LiFeSn2O6 (R3) by r²SCAN (remark: not the ground state; without LO-TO splitting) → highest-frequency Γ mode without LO–TO splitting 664 cm-1
rhombohedral Ti3N (R-3c) by GFN1-xTB (tight binding) (remark: without LO-TO splitting) → highest-frequency Γ mode without LO–TO splitting 335 cm-1
hexagonal AlB2 (P6/mmm), +0.5% [0001] uniaxial strain by GGA-PBEsol (remark: without LO-TO splitting) → highest-frequency Γ mode without LO–TO splitting 987 cm-1; vs measured: unstrained AlB2 (hexagonal AlB2-type, P6/mmm): highest zone-centre phonon = 980 cm⁻¹ (Raman scattering)
Co2NiSn4 (R-3m), on the lattice of Co2AgSn4 by GGA-PBEsol (remark: without LO-TO splitting) → highest-frequency Γ mode without LO–TO splitting 192 cm-1
Be2Cd2SeTe3 (Amm2) by PET-MAD-S 1.6 (machine-learned potential) (remark: without LO-TO splitting) → highest-frequency Γ mode without LO–TO splitting 458 cm-1
trigonal ThNa2As2 (P-3m1), (11-20) in-plane biaxial strain of +2.4%, no out-of-plane cell relaxation by PET-OMat-S (machine-learned potential) (remark: without LO-TO splitting) → highest-frequency Γ mode without LO–TO splitting 179 cm-1
B2 AuMg (Pm-3m), +2.25% biaxial strain in the (001) plane, other dimensions held by WC (remark: without LO-TO splitting) → highest-frequency Γ mode without LO–TO splitting 196 cm-1
rhombohedral PtN2O2 (R-3m) by LDA (remark: doubtful: it relaxed to a cell whose proportions differ from the given one's by over 8%; without LO-TO splitting) → highest-frequency Γ mode without LO–TO splitting 2384 cm-1
tetragonal ZrCu4S4 (I-42m) by r²SCAN (remark: without LO-TO splitting) → highest-frequency Γ mode without LO–TO splitting 426 cm-1
cubic In2Lu6O (Fm-3m) by r²SCAN (remark: without LO-TO splitting) → highest-frequency Γ mode without LO–TO splitting 327 cm-1
monoclinic Sn3SSe2 (C2/c) by r²SCAN (remark: without LO-TO splitting) → highest-frequency Γ mode without LO–TO splitting 172 cm-1
rhombohedral AlZn2Y4Cd (R-3m) by PET-OMAD-S (machine-learned potential) (remark: without LO-TO splitting) → highest-frequency Γ mode without LO–TO splitting 252 cm-1